Simulation summary

When rutile SnO2 (P42/mnm) is calculated with MACE-MPA-0 (machine-learned potential), the volume is 12.5 Å³/atom. In experiments on SnO2 (P42/mnm), the volume is 11.91 Å³/atom (diffraction).
When cubic lanthanum aluminum indium carbide (La6AlInC2) (Fm-3m, no. 225) is calculated with SevenNet-0 (machine-learned potential), the shear modulus (Hill average) is 20.34 GPa, the Young's modulus (Hill average) is 54.60 GPa, the highest zone-centre vibration of the computed cell is 337.3 cm⁻¹, the Poisson's ratio (Hill average) is 0.342, the longitudinal speed of sound in a polycrystal is 3.821 km/s and the transverse speed of sound in a polycrystal is 1.871 km/s.
We ran DFT-HSE06 on tetragonal NaBVO4 (I-4, no. 82) and found that its density is 2.897 g/cm³, its mean distance to the nearest neighbour is 1.640 Å, its lattice constant a is 4.817 Å, its lattice constant c is 7.348 Å and its mean distance from the V site to its 4 nearest neighbours is 1.776 Å.
We ran DFT-r2SCAN on Y2Zr2PbSb (Imma) and found that its density is 7.271 g/cm³, its mean distance to the nearest neighbour is 3.112 Å, its lattice constant a is 6.178 Å, its lattice constant b is 6.180 Å, its lattice constant c is 16.49 Å and its mean distance from Pb to its 9 nearest neighbours is 3.142 Å.
We ran evGW0@r2SCAN on hexagonal NaAlSbH (P6_3mc, no. 186) and found that its computed smallest direct gap is 3.405 eV.
When monoclinic Co2SbAsS2 (P2_1, no. 4) is calculated with PET-MAD-S 1.6 (machine-learned potential), the lowest optical phonon at the zone centre (negative if imaginary) is 122.6 cm⁻¹.
We ran DFT-PBEsol on orthorhombic lithium thallium chloride (LiTlCl2) (Cmcm, no. 63) ((010) in-plane biaxial strain of +3%) and found that its energy relative to the unstrained cell is 3.402 meV/atom and its mean in-plane stress, positive in tension is 0.716 GPa.
We ran DFT-HSE06 on trigonal InAl5P4As2 (P3m1, no. 156) (using the InAl5P4Sb2 cell parameters) and found that its computed band gap is 1.51 eV.
We ran rev-vdW-DF2 on monoclinic lead bromide (PbBr3) (C2/m, no. 12) (shear strain of +3.38% between the [100] and [010] directions) (remark: without LO-TO splitting) and found that its highest zone-center phonon frequency is 215 cm-1.
When hexagonal diamond Si (P6_3/mmc, no. 194) (shear strain of +4.5% between the [1-100] and [0001] directions) is calculated with SCC-DFTB (tight binding) (remark: without LO-TO splitting), the highest zone-center phonon frequency is 509 cm-1. As measured, unstrained Si (4-layer polytype, P63/mmc) has a highest zone-centre phonon of 516 cm⁻¹ (powder, Raman at room temperature).
We ran DFT-r2SCAN on Ti3Cu4 (I4/mmm) (-1% biaxial strain in the (001) plane) and found that its net magnetic moment is 0.07 μB/atom.
When alpha-MgSO4 is calculated with DD-r2SCANH, the computed band gap is 10.42 eV.
We ran DFT-r2SCAN on tetragonal intermetallic La3ZnIn2 (P4/mmm, no. 123) and found that its resistivity times mean free path, ρλ (in the basal plane) is 24.17 10⁻¹⁶ Ω m², its resistivity times mean free path, ρλ (along c) is 22.44 10⁻¹⁶ Ω m², its Poisson's ratio (Hill average) is 0.282, its longitudinal speed of sound in a polycrystal is 3.522 km/s, its transverse speed of sound in a polycrystal is 1.942 km/s and its elastic Debye temperature is 208.6 K.
We ran DFT-HSE06 on InAl2NP2 (I-4m2) (-4.5% uniaxial strain along [001], other dimensions held) and found that its computed band gap is 1.41 eV.
We ran r2SCAN+rVV10 on monoclinic ordered CdI0.5Cl1.5 (Cm, no. 8) and found that its density is 4.508 g/cm³, its mean distance to the nearest neighbour is 2.691 Å, its lattice constant a is 25.26 Å, its lattice constant b is 3.972 Å, its lattice constant c is 6.759 Å and its β of the conventional cell is 95.59 °.
When tetragonal tantalum cobalt germanide (TaCoGe) (P4/nmm, no. 129) is calculated with DFT-HSE06, the volume is 13.8 Å³/atom.